DFT results

AM05 run on calcium chloride (Fm-3m) finished: average volume per atom = 25 A^3/atom; vs experimental value: CaCl2 (Pnnm): volume 28.09 Å³/atom (diffraction)
LDA run on hafnia (P-3m1) finished: average volume per atom = 13 A^3/atom; vs experimental value: HfO2 (P21/c): volume 11.53 Å³/atom (diffraction)